DFT results

Calculations on an ordered Ga0.5Al0.5As0.5Sb0.5(010) slab in Pmm2 (14.6-Å-thick slab) with WC yield a theoretical E_g of 0.49 eV.
With HSE06, we obtain for Ta7PbW8 in C2/m (closely spaced dopants) an electronic density of states near the Fermi level (within about 0.4 eV) of 0.474 states/eV per atom.
With HSE06, we obtain for Au4Ag4GaSn15 in P1 an electronic density of states near the Fermi level (within about 0.4 eV) of 0.379 states/eV per atom.
Calculations on LaAuGaAl2 in Imm2 with PET-OMat-S (machine-learned potential) yield a bulk modulus K of 81 GPa.
With HSE06, we obtain for rhombohedral LaGaO3 in R-3c a theoretical maximum gap around the Fermi energy of 5.499 eV and a theoretical HOMO-LUMO gap of 5.499 eV. Measurements on LaGaO3 (Pnma) find a band gap of 4.4 eV.
Calculations on an ordered AlP0.25As0.5Sb0.25(100) slab in I-42m (8.6-Å-thick slab) with LDA yield a CBM depth below vacuum of 5.00 eV.
With HISS+SOC, we obtain for the (100) surface of ZrTaN3 in Pnma (11.4 Å film) an ionization potential (IP) of 6.49 eV.
With r2SCAN, we obtain for Cs2Li2SiO4 in P-1 a cell volume per atom of 16.0 A^3/atom.
Calculations on ordered Cd0.75Hg0.25S in Amm2 with PBEsol yield a cell volume per atom of 25.0 A^3/atom.
Calculations on a neutral Ag-on-In antisite in AgInBi in F-43m (24-atom simulation cell) with r2SCAN+D3(BJ)-ATM+SOC (remark: doubtful) yield an electronic density of states near the Fermi level (within about 0.4 eV) of 0.406 states/eV per atom.
With PBEsol, we obtain for a LaAu2ZnGa(100) slab in I-4m2 (8.6-Å-thick slab) an E_surf of 1.14 J m⁻².
Calculations on a CaYAgS3(001) slab in P2_1/m (8.8-Å-thick slab) with LDA (remark: doubtful: it includes the strain energy of another functional's geometry) yield an E_surf of 0.53 J m⁻².
With PBEsol, we obtain for SrAuP in I4_1md a C33 of 157.6 GPa, a C44 of 33.91 GPa, a ν_H of 0.290, a polycrystalline longitudinal sound velocity of 4.002 km/s, a transverse acoustic velocity v_T in polycrystalline form of 2.177 km/s and a Debye temperature from elastic constants of 256.2 K.
Calculations on a neutral Se-on-Pb antisite (site 5 of 7) in Pb7SnSe3Te5 in P1 (32-atom supercell, elemental reference states) with LDA (remark: doubtful: it includes the strain energy of another functional's geometry) yield a formation energy E_f of 2.00 eV.
With vdW-DF3-opt1, we obtain for a B-for-C substitution in Si3CGe2 in C222_1 (substituted fraction x = 1/4) a theoretical HOMO-LUMO gap of 0.000 eV.
With LDA, we obtain for Ti2TaSn in P4_2/mmc an electronic density of states near the Fermi level (within about 0.4 eV) of 1.418 states/eV per atom.
With LDA, we obtain for a (110) film of Ta2W (about 9 Å thick ({611} on the underlying cubic axes), with Mo for the outermost W) a WF of 4.13 eV.
With WC, we obtain for a V8W(100) slab in I4/mmm (8.9-Å-thick slab) (remark: doubtful: it includes the strain energy of another functional's geometry) an E_surf of 2.95 J m⁻².
With mTASK, we obtain for MgAg2SiTe2S2 in C2 an electron effective mass m* of 0.30 m_0.
Calculations on V3Ir5 in Amm2 with HISS yield an electronic density of states near the Fermi level (within about 0.4 eV) of 0.470 states/eV per atom.
With r2SCAN, we obtain for La2Ni9Si in Cmmm an electronic density of states near the Fermi level (within about 0.4 eV) of 0.865 states/eV per atom.
Calculations on AuCu3In in C2/c with r2SCAN yield an electronic density of states near the Fermi level (within about 0.4 eV) of 0.265 states/eV per atom.
With r2SCAN, we obtain for a neutral La monovacancy (12-fold site) in La2Al2Ge in Cmcm (30-atom simulation cell) an electronic density of states near the Fermi level (within about 0.4 eV) of 0.587 states/eV per atom.
Calculations on a Ti2Ag(101) slab in I4/mmm (11.3-Å-thick slab) with LDA (remark: doubtful: it includes the strain energy of another functional's geometry) yield an E_surf of 2.32 J m⁻².